Simulation summary

P2Te3 (C2/m) / CAM-B3LYP / calculated band gap 2.77 eV
cubic MnZrF6 (manganese hexafluorozirconate) (#225), on the lattice of MnTiF6 / r2SCAN / calculated band gap 2.61 eV
LaScO3 (R-3), on the lattice of LaYO3 / DD-RSH-CAM / calculated band gap 6.43 eV; vs experiment: unstrained LaScO3 (Pnma): band gap = 6.0 eV (onset of optical conductivity)
tetragonal CsZnTlF4 (#107), +3% uniaxial strain along [001] / HISS+SOC / calculated band gap 5.70 eV
tetragonal ordered RbCl0.5Br0.5 (#123), on the lattice of Cs2ClBr / PBEsol+D3(BJ) / calculated band gap 4.39 eV
tetragonal CoNiCu (#107) / PBEsol+DMFT / calculated band gap 0.00 eV
wolframite-type indium orthovanadate (#13), +3% biaxial strain in the (001) plane, other dimensions held / r2SCAN+rVV10 / calculated band gap 1.94 eV
Cs2BaCd2Se4 (C2/m), +3.6% uniaxial strain along [100] / DD-RSH-CAM / calculated band gap 3.10 eV
macedonite (lead(II) titanate) / HSE06 / calculated band gap 2.98 eV
triclinic ordered ZrS0.5Te0.25Se1.25 (#1) / HSEsol+SOC / calculated band gap 0.47 eV
trigonal CuAs (#164) / r2SCAN / calculated band gap 0.00 eV
rhombohedral ordered Mg0.25Zn0.75S0.25Te0.75 (#160), on the lattice of CdZn3STe3 / PBEsol / calculated band gap 1.10 eV
rhombohedral Mo2Ru4AgAl (#166), -1.2% uniaxial strain along [0001] / TM / calculated band gap 0.00 eV
orthorhombic Cu2SnS3 (dicopper tin trisulfide) (#44), at 12 GPa / HSE06 / calculated band gap 0.87 eV
CsLiCdTe2 (I-4m2) / LAK / calculated band gap 2.04 eV
orthorhombic CaSnO3 (calcium metastannate) (#74) / PBEsol / calculated band gap 2.29 eV; vs experiment: CaSnO3 (Pnma): band gap = 4.4 eV (powder, diffuse reflectance)